First-principles data

At the r2SCAN meta-GGA level, ordered Ta₀.₅Nb₀.₅Mo (Pm, No. 6) shows a volume of 16.7 Å³/atom.

According to r2SCAN meta-GGA, HfZrMoRh (P4mm, No. 99) has a volume of 17.8 Å³/atom.

According to rVV10, ZrTe₂ (zirconium ditelluride) (R3̄m, No. 166) (-2.4% uniaxial strain along [11-20]) has a volume of 32.0 Å³/atom.

According to Stillinger-Weber (force field), Zn₆TeS₄Se (Cm, No. 8) has a lowest optical phonon at the zone centre (negative if imaginary) of 88.16 cm⁻¹.

According to MACE-MPA-0 (machine-learned potential), Pd₃InCu₂ (P3̄m1, No. 164) has a lowest optical phonon at the zone centre (negative if imaginary) of 56.73 cm⁻¹.

According to HSE06 hybrid DFT, FeSi-type PtAl (-1.6% biaxial strain in the (111) plane) has a lowest optical phonon at the zone centre (negative if imaginary) of 100.7 cm⁻¹.

According to PET-OMat-S+D3(BJ) (machine-learned potential), LiYPtSn (F4̄3m, No. 216) has a longitudinal speed of sound in a polycrystal of 4.449 km/s, a transverse speed of sound in a polycrystal of 2.534 km/s and an elastic Debye temperature of 318.3 K.

At the r²SCAN+D3(BJ) level, AgCN (silver cyanide) (P6mm, No. 183) shows a mean electron effective mass of 0.35 m_e.

At the HSE06 hybrid DFT level, Nb2TiMo (Fm-3m) shows a formation energy of 0.01 eV/atom.

According to SCAN+rVV10, AgCdInS₃ (Cm, No. 8) has a formation energy of -0.63 eV/atom.

According to PET-MAD-S 1.6 (machine-learned potential), Al₄GaN₄As (Imm2, No. 44) has a shear modulus (Hill average) of 82.26 GPa, a Young's modulus (Hill average) of 210.8 GPa, a Poisson's ratio (Hill average) of 0.281, a Vickers hardness (empirical estimate) of 12.42 GPa, a longitudinal speed of sound in a polycrystal of 8.117 km/s and a transverse speed of sound in a polycrystal of 4.477 km/s.

At the DFT-LDA level, rhombohedral potassium niobate shows a volume of 12.4 Å³/atom. Measurements on KNbO3 (P4mm) find a volume of 12.98 Å³/atom (diffraction).

According to PET-OMat-S (machine-learned potential), Ti₂Mo₂Pt (I4/mmm, No. 139) has an elastic constant C44 of 82.16 GPa, a Poisson's ratio (Hill average) of 0.318, a longitudinal speed of sound in a polycrystal of 5.434 km/s, a transverse speed of sound in a polycrystal of 2.807 km/s and an elastic Debye temperature of 373.1 K.

According to r2SCAN meta-GGA, HgSnSe (Cmme, No. 67) (-1% biaxial strain in the (001) plane) has a density of states within about 0.2 eV of the Fermi level of 0.127 states/eV per atom.

At the r2SCAN meta-GGA level, CsNa₂YCl₆ (R3, No. 146) shows a formation energy of -2.36 eV/atom.

According to GGA-PBEsol, BaSnF₆ (barium hexafluorostannate) (Fm3̄m, No. 225) (+1.6% biaxial strain in the (001) plane) has an energy relative to the unstrained cell of 4.093 meV/atom and a mean in-plane stress, positive in tension of 1.650 GPa.

At the SOGGA level, AuInTe₂ (I4̄2d, No. 122) shows a lowest optical phonon at the zone centre (negative if imaginary) of 22.20 cm⁻¹.

At the DFT-LDA level, Cs₄IF₃ (Pm3̄m, No. 221) shows a formation energy of -2.47 eV/atom.

At the SOGGA level, Pt (platinum) (R3̄m, No. 166) shows a density of states within about 0.2 eV of the Fermi level of 1.819 states/eV per atom and a mean Fermi velocity of 3.509 10⁵ m/s.

According to PET-OMat-S (machine-learned potential), MgSnAsP (I212121) has a lowest optical phonon at the zone centre (negative if imaginary) of 74.45 cm⁻¹.

At the PET-MAD-S 1.6 (machine-learned potential) level, Mg2Cd4TeSSe4 (C2/m) shows a bulk modulus of 63 GPa.

According to HLE17, SrMg₅Sb₄ (P3̄m1, No. 164) has a hole mass (harmonic mean over directions) of 0.268 m_e.

At the DFT-LDA level, Ti₄N (Pm3̄m, No. 221) shows a volume of 13.6 Å³/atom.

At the G0W0+BSE level, Ba2LaTaO6 (I4/m) (remark: doubtful) shows a binding energy of the lowest direct exciton of 0.618 eV, an energy of the lowest bright exciton of 5.219 eV and a refractive index at 589 nm with excitons of 2.136.